[r²SCAN+rVV10] SrSiP2 (I-42d): density = 3.25 g cm⁻³, cohesive energy (E_coh) = 4.30 eV per atom
[r²SCAN+rVV10] BiI3 (P-31m): average volume per atom = 43.0 Å3/atom [expt.: BiI3 (R-3): volume = 42.23 Å³/atom (diffraction)]
[HSE06] PdIF (Pca21): theoretical E_g = 1.23 eV
[r²SCAN+rVV10] Cs2HgMnCl6 (Fm-3m): theoretical E_g^dir = 0.61 eV
[r2SCAN] NaCuTiF7 (Imma), Na_i: single-atom sodium binding energy in the host = 3.13 eV, insertion voltage for a single Na atom = 3.13 V, relaxation volume of one Na interstitial = 5.7 Å³, Na-induced change in net cell magnetic moment (one atom added) = 0.05 μ_B
[r²SCAN+U] NiCo2ReO6 (R3): largest local moment = 2.55 μ_B, saturation magnetic polarisation J_s = 0.34 T, unsigned degree of spin polarisation at E_F = 100 %, energy change from FM to the most stable non-FM ordering = -14 meV per magnetic atom
[r²SCAN0] Cs2LiLaF6 (Fm-3m): total magnetic moment per atom = 0.00 μB/atom
[HSE06] SrCaOI2 (C2/m): theoretical E_g = 4.47 eV
[r2SCAN] CoMnS2 (P-4m2): largest local moment = 4.07 μ_B, saturation magnetic polarisation J_s = 0.30 T, energy change from FM to the most stable non-FM ordering = -229 meV per magnetic atom
[DD-r²SCANH with spin-orbit coupling] ThXeO4F4 (F-43m): difference between the lowest direct and fundamental band gaps (E_dir − E_g) in DD-r2SCANH = 0.05 eV
[PBE] Y4Os3Ga5 (Amm2): ΔH_f = -0.50 eV per atom
[r²SCAN+rVV10] ellisite (Tl3AsS3): density = 6.91 g cm⁻³, formation energy ΔE_cp relative to the most competing phases = 94 meV per atom, cohesive energy (E_coh) = 3.07 eV per atom [expt.: density = 7.04 g/cm³ (ellisite, X-ray density, X-ray diffraction)]
[r²SCAN+rVV10] La2TeBr2 (R-3m): ΔH_f = -1.95 eV per atom
[r2SCAN] Li2GeIrO6 (Pnn2): total magnetic moment per atom = 0.00 μB/atom
[r2SCAN] KCu2VO4 (I-42m), no spin: theoretical E_g = 0.65 eV
[r2SCAN] CaRu2 (Fd-3m): total magnetic moment per atom = 0.63 μB/atom
[r²SCAN+rVV10] NbMnSb2 (P-3m1): total magnetic moment per atom = 0.95 μB/atom
[r²SCAN+U] Cs2LiCeBr6 (Fm-3m) (remark: the magnetic order is undecided): total magnetic moment per atom = 0.10 μB/atom
[r²SCAN+rVV10] LaCl (R-3m) (remark: the magnetic order is undecided): largest local moment = 0.27 μ_B, saturation magnetic polarisation J_s = 0.16 T, unsigned degree of spin polarisation at E_F = 63 %
[r²SCAN+U] Na2W2O7 (C2): average volume per atom = 13.7 Å3/atom [expt.: Na2W2O7 (Cmce): volume = 14.36 Å³/atom (diffraction)]
[r²SCAN+rVV10] Cs2VI6 (I4/mmm): density = 4.92 g cm⁻³, formation energy ΔE_cp relative to the most competing phases = 32 meV per atom, cohesive energy (E_coh) = 2.81 eV per atom
[PBE] LaYN2 (R-3m): theoretical E_g = 0.30 eV
[evGW0 from PBE] antifluorite K2PdCl6: E_g^dir (evGW₀) = 3.48 eV
[r2SCAN] CeNi2Sn2 (P4/nmm): total magnetic moment per atom = 0.00 μB/atom
[r2SCAN] Zr3Nb2GaAl3 (P63/mcm): spin polarization of the current (negative for minority spin) = 0.0 %
[BEEF-vdW] TlCrSe2 (P63/mmc): ΔH_f = -0.53 eV per atom
[PBE] EuPdAs (P63/mmc): density = 8.24 g cm⁻³, formation energy ΔE_cp relative to the most competing phases = -66 meV per atom, cohesive energy (E_coh) = 3.92 eV per atom, electronic density of states at the Fermi level N(E_F) = 1.42 per eV per atom
[PBE] CrSCl (P1): average volume per atom = 20.5 Å3/atom
[r²SCAN+rVV10] Na2EuPt3P3 (P-62m): average volume per atom = 19.8 Å3/atom
[HSE06] TlNbO4 (P2/c): theoretical E_g = 3.56 eV
[r2SCAN] KMo3S3 (P63/m): average volume per atom = 21.4 Å3/atom
[r²SCAN+rVV10] (H3O)2NaAl3F12 (P63/mmc): total magnetic moment per atom = 0.00 μB/atom